Calculated properties

Task: estimate the PBE result for the (0001) surface plane of CsBa$_2$Sn$_6$ (P-3m1).
Answer: surface energy 0.25 J/m²

Q: What does our DFT code (PBEsol) give for Si: silicon with 1 C, 1 O and 1 H added, in charge state −1, structure 2fc93e?
A: The energy from the start is -0.70 eV.

Experimentally, Na2TiGeO5 (P4/nmm) has a volume of 12.71 Å³/atom (diffraction).
Q: What does r2SCAN give for Na2TiGeO5 (P4/nmm)?
A: The volume is 12.6 Å³ per atom.

Task: estimate the r2SCAN result for ScHf$_{10}$N$_{12}$ (R3m).
Answer: formation energy -1.87 eV per atom

Q: What does r2SCAN give for La2CeO5 (R-3m)?
A: The volume is 15.3 Å³ per atom.

Q: What does VASP (PBEsol with hybrid band edges) give for GeO$_2$ incorporating 5% SnO$_2$ and 10^18.6 indium atoms per cm³, grown at 800 °C with anion share 0 under a hydrogen pressure of 10^−1 bar and subsequently heat-treated at 750 °C (remark: hydrogen from H2 or its compound with the anion, whichever gives it the lower chemical potential)?
A: The Fermi level at 300 K is 0.415 eV, the acceptor level is 0.118 eV, the log10 of the compensating charge per cm³ is 18.48, the log10 of the solubility per cm³ is 13.39 and the supersaturation is 1.51 eV.

Q: What does r2SCAN give for CaYPd$_6$ (P4/mmm)?
A: The volume is 17.2 Å³ per atom.

Task: estimate the r²SCAN+rVV10 result for CuZnBr$_3$ (C222).
Answer: density 4.79 g/cm³, energy above competing phases 19 meV/atom and cohesive energy 2.78 eV/atom

Q: What does r2SCAN give for CsHf$_2$N$_3$ (P-3m1)?
A: The density is 9.64 g/cm³, the energy above competing phases is 3 meV/atom and the cohesive energy is 6.10 eV/atom.

Q: What does PBE give for CsTi2S4 (R-3m)?
A: The formation energy is -1.44 eV per atom.

Q: What does band alignment (HSE06, as a correction to r²SCAN+rVV10) give for the (01-12) surface of YGaF6 (R-3) (against: GaAs)?
A: The barrier for electrons from GaAs by HSE06 at the most stable face is 2.45 eV, the barrier for holes from GaAs by HSE06 at the most stable face is 5.41 eV and the limiting barrier from GaAs by HSE06 is 2.45 eV.

Q: What does r2SCAN give for wurtz-kesterite Li$_2$ZnSnS$_4$?
A: The volume is 21.4 Å³ per atom.